First-principles data

In the lab, Sb2Se2S (alloy, Pnma) shows a band gap of 1.25 eV (nanostructure, optical absorption). HSE06 gives Sb2Se2S (R-3m) a theoretical band gap of 0.4 eV.
HSE06+D3 predicts that CdIn2Te2Se2 (C2) has a theoretical band gap of 1.6 eV.
When ZrGeTe4 (Cmc21) is measured, the band gap is 0.5 eV (photoresponse onset). vdW-DF3-opt2 gives ZrGeTe4 (Cmc21) a theoretical band gap of 0.2 eV.
r2SCAN gives Hf2HgN (Cmcm) a theoretical band gap of 0.0 eV.
DD-r²SCANH with spin-orbit coupling gives MgCd2S3 (Cmc21) a theoretical band gap of 3.6 eV.
r²SCAN+rVV10 gives C2H6P2S6 (P21/c) a theoretical band gap of 2.3 eV.
r2SCAN gives Zr3C (R-3m) a theoretical band gap of 0.0 eV.
HSE06 gives Ge2Te3 (P-31c) a theoretical band gap of 1.4 eV.
HSE06 predicts that CsNiAsO4 (R-3) has a theoretical band gap of 4.8 eV.
r2SCAN predicts that ordered Ba0.5Ca0.5TiO3 (I4mm) has a theoretical band gap of 2.5 eV.
DD-RSH-CAM with spin-orbit coupling gives Al2GeS (I-42d) a theoretical band gap of 1.8 eV.
r2SCAN predicts that Hf5Sn2 (Cmcm) has a theoretical band gap of 0.0 eV.
B3LYP gives CrSi28C3 (I-43m) a theoretical band gap of 1.1 eV.
r²SCANh gives wurtz-stannite Cu2HgSiS4 a theoretical band gap of 1.4 eV.
HSE06 gives LiZn2GaSe4 (I-42m) a theoretical band gap of 2.8 eV.
HSE06 gives Au2BiSb3 (R-3) a theoretical band gap of 0.0 eV.